Crystal & Space group & Case & Theory & Average volume per atom [Å^3/atom] & expt. \\
\hline
Fe2 Ni3 Pt3 & C2/m & biaxial ε∥ = -1%, (001) plane & PBE & 13.0 & - \\
Cl1 Ni3 P1 Y2 & R3m & - & PBE & 17.6 & - \\
RbKH4N2 & Pm & +0.75% uniaxial strain along [100] & r²SCAN & 14.2 & - \\
Cl4 Cu1 Ni1 & Cmmm & - & PBEsol & 18.7 & - \\
ordered Mg0.25Zn0.75O & Amm2 & - & PBE & 12.3 & - \\
Hf1 S1 Se3 V1 & P3m1 & FM spin arrangement & PBE+D3(BJ) & 21.0 & - \\
IrCu & P-6m2 & - & LDA & 12.8 & - \\
Cd7ZnS8 & P3m1 & +1.6% biaxial strain in the (11-20) plane & PBEsol & 24.3 & - \\
ordered Sn0.5Si0.5C & P63mc & uniaxial [11-20] strain of +1.5% & PBEsol & 13.2 & - \\
Co1 Fe2 Pt1 & Pmmm & - & PBEsol & 12.2 & - \\
PtSSe & P3m1 & P3m1 order with 38% unlike pairs & MACE-MPA-0+D3(BJ) (machine-learned potential) & 20.4 & - \\
Ge6 Pb1 Si1 & Amm2 & - & PBEsol & 25.2 & - \\
Si11 Sn1 & C222 & biaxial ε∥ = -0.8%, (001) plane & SevenNet-0 (machine-learned potential) & 16.3 & - \\
InSe & F-43m & - & r2SCAN+D4 & 34.2 & - \\
Be1 Cd3 S2 Se2 & P3m1 & - & PBEsol+U & 23.7 & - \\
ordered PbSi0.5Ge1.5 & P3m1 & - & PBE & 30.0 & - \\
Cs1 Mn1 P1 & P4/nmm & collinear AFM, moments changing sign from one (100) plane to the next & PBEsol & 31.4 & Cs1 Mn1 P1 (P4/nmm): volume = 26.67 Å³/atom (diffraction) \\
Mo1 N1 & P63/mmc & - & PBEsol & 9.8 & Mo1 N1 (P63mc): volume = 10.01 Å³/atom (diffraction) \\
Sc2RuBiO6 & R3 & -0.75% biaxial strain in the (0001) plane & PBE & 12.7 & - \\
Co8 Nb3 Ti1 & P-4m2 & - & PBEsol & 12.0 & - \\
Rh & - & - & r²SCAN & 13.7 & volume = 13.75 Å³/atom (diffraction) \\
Cu3 Zn7 & C2 & - & PBE & 13.7 & - \\
C1 Mo1 N1 Ti1 & P3m1 & uniaxial [0001] strain of +0.5% & SevenNet-l3i5 (machine-learned potential) & 10.5 & - \\
10H-ZnS & P63mc & - & Stillinger-Weber (force field) & 19.7 & volume = 19.76 Å³/atom (10-layer polytype, diffraction) \\
Co1 Ge1 Pt3 Si3 & Pm & - & PET-OMat-S (machine-learned potential) & 14.8 & - \\
double perovskite Ba2YTaO6 & Fm-3m & - & PBEsol & 14.9 & - \\
simple cubic Ge & Pm-3m & - & PBE & 19.9 & Ge (Fd-3m): volume = 22.64 Å³/atom (298 K, diffraction) \\
B4 Cd1 Sn1 & Pmmm & - & r²SCAN & 11.7 & - \\
Au1 Er1 Ga1 Sc1 & F-43m & - & PBEsol & 20.4 & - \\
Ag1 Cl6 Li5 & C2/m & biaxial ε∥ = +2%, (010) plane & PET-OMAD-S+D3(BJ) (machine-learned potential) & 16.6 & - \\
Al3PAs2 & Cmc21 & -1.5% uniaxial strain along [010] & GFN1-xTB (tight binding) & 21.3 & - \\
ordered Hg0.5Zn0.5S & P63mc & - & Stillinger-Weber (force field) & 22.3 & - \\